1. aluminium antimonide (AlSb) (F-43m), (110) surface, film thickness 8.7 Å: HSE06 hybrid DFT VBM depth below vacuum 5.3 eV [experiment: ionisation energy = 5.22 eV ((110) face)]